{"formula": "Li2Zn", "sg": "R3m", "xc": "PW91", "cell volume per atom [Å³ per atom]": 17}
{"formula": "MgFeO2", "sg": "R-3m", "case": "under biaxial strain of +0.8% in the (0001) plane", "xc": "PBEsol", "net spin moment [Bohr magnetons per atom]": 1.0}
{"formula": "hexagonal InGaO3", "sg": "P63/mmc", "case": "-4.5% biaxial strain in the (11-20) plane", "xc": "GLLB-SC", "orientationally averaged effective hole mass (harmonic average) [m0]": 1.780}
{"formula": "ordered Sn0.5Si0.5O2", "sg": "P6_3mc", "xc": "MACE-MPA-0 (machine-learned potential)", "remark": "without LO-TO splitting", "top zone-centre optical mode [cm^-1]": 1084}
{"formula": "CaHfFe4", "sg": "P-6m2", "case": "no spin", "xc": "PBE", "a-axis lattice constant [Å]": 4.891, "⟨dNN⟩ [Å]": 2.567}
{"formula": "Ti2PtPdSi4", "sg": "Pm", "case": "under an applied pressure of 7.5 GPa", "xc": "r²SCAN", "cell volume per atom [Å³ per atom]": 14}
{"formula": "Co", "sg": "Fm-3m", "xc": "LDA", "B0 [GPa]": 269, "observed": "bulk modulus = 187 GPa (fcc)"}
{"formula": "ScInH2F2", "sg": "R3m", "xc": "rev-vdW-DF2", "density [g/cm³]": 3.526, "⟨dNN⟩ [Å]": 2.040, "a-axis lattice constant [Å]": 3.458, "lattice parameter c [Å]": 27.25, "average In-site bond length (3 nearest neighbors) [Å]": 2.179}
{"formula": "In2Ga2N3As", "sg": "Pm", "case": "uniaxial [100] strain of -1.5%", "xc": "PET-OMAD-S (machine-learned potential)", "cell volume per atom [Å³ per atom]": 16}
{"formula": "YAlO3", "sg": "R32", "case": "under an applied pressure of 6 GPa", "xc": "r²SCAN", "cell volume per atom [Å³ per atom]": 11, "observed": "YAlO3 (P63/mmc) at ambient pressure: volume = 12.34 Å³/atom (diffraction)"}
{"formula": "K3ErI6", "sg": "Fm-3m", "xc": "PBE", "cell volume per atom [Å³ per atom]": 51}
{"formula": "δ-GaSe", "sg": "P6_3mc", "case": "under biaxial strain of +2.4% in the (0001) plane", "xc": "PBE+D3(BJ)", "cell volume per atom [Å³ per atom]": 25, "observed": "unstrained GaSe (P63mc): volume = 24.41 Å³/atom (diffraction)"}
{"formula": "beta-GeTe", "xc": "PBEsol", "computed lowest direct bandgap [eV]": 0.162}
{"formula": "MgZn2In2O6", "sg": "R3m", "xc": "PBE", "electron band mass [m0]": 0.18}
{"formula": "LuTaO4", "sg": "P-4m2", "case": "at 4 GPa", "xc": "PBEsol", "cell volume per atom [Å³ per atom]": 11, "observed": "LuTaO4 (P2/c) at ambient pressure: volume = 11.92 Å³/atom (diffraction)"}
{"formula": "HfWO5", "sg": "Pm", "case": "uniaxial [100] strain of +2.25%", "xc": "PBE", "E_strain [meV per atom]": 2.605, "applied uniaxial stress (σ > 0 for tension) [GPa]": 2.692}
{"formula": "FeSe", "sg": "Pnma", "xc": "LDA", "remark": "doubtful: it includes the strain energy of another functional's geometry", "total energy with respect to the P63/mmc structure [meV per atom]": -78.19}
{"formula": "ZrSiO4", "sg": "P-4m2", "xc": "HSE06@PBE", "computed lowest direct bandgap [eV]": 4.131}
{"formula": "Pb7S4Se3", "sg": "R-3m", "case": "uniaxial [11-20] strain of -1%", "xc": "PBEsol", "E_strain [meV per atom]": 0.523, "applied uniaxial stress (σ > 0 for tension) [GPa]": -0.608}
{"formula": "HfTi2VO8", "sg": "Pmmm", "xc": "PBE", "maximum site-projected spin moment [μB]": 1.005}
{"formula": "ordered Mg0.5Zn0.5Sn2O5", "sg": "Amm2", "case": "under biaxial strain of +2% in the (001) plane", "xc": "r²SCAN", "E_strain [meV per atom]": 8.234, "mean in-plane normal stress in the tension-positive convention [GPa]": 5.154}
{"formula": "Ta2O5", "sg": "C2/m", "case": "under biaxial strain of -1.5% in the (001) plane", "xc": "PBE", "electron band mass [m0]": 0.45}
{"formula": "Bi5SbTe9", "case": "sheet, -0.5% biaxial strain in its plane", "xc": "r²SCAN+rVV10", "orientationally averaged effective hole mass (harmonic average) [m0]": 1.024}
{"formula": "LiInAsCl", "sg": "P-6m2", "xc": "PET-MAD-S 1.6 (machine-learned potential)", "formation energy from the elements [eV/atom]": -0.5}
{"formula": "ordered Ba0.5Sr0.5PbO3", "sg": "P4/mmm", "xc": "r²SCAN", "cell volume per atom [Å³ per atom]": 16}
{"formula": "GeF2", "sg": "Pnma", "case": "uniaxial [010] strain of +1.5%", "xc": "vdW-DF", "computed lowest direct bandgap [eV]": 4.568}
{"formula": "CoGe", "sg": "R-3m", "case": "-0.5% biaxial strain in the (11-20) plane", "xc": "rev-vdW-DF2", "net spin moment [Bohr magnetons per atom]": 0.1}
{"formula": "VTaO4", "sg": "Cmmm", "xc": "r²SCAN", "spin polarisation near the Fermi level [%]": 98.75, "maximum site-projected spin moment [μB]": 1.537}
{"formula": "Ba2ZrSnO6", "sg": "P4/mmm", "case": "+2.4% biaxial strain in the (001) plane, other dimensions held", "xc": "PBEsol", "ε(0)": 52}
{"formula": "CuAg7O4", "sg": "R-3m", "case": "under biaxial strain of -2% in the (10-10) plane", "xc": "PBE", "cell volume per atom [Å³ per atom]": 18}
{"formula": "KLaO2", "sg": "R-3m", "xc": "LDA", "electron band mass [m0]": 0.77}
{"formula": "Cu2PF", "sg": "P-4m2", "xc": "PET-MAD-S 1.6 (machine-learned potential)", "remark": "without LO-TO splitting", "top zone-centre optical mode [cm^-1]": 423}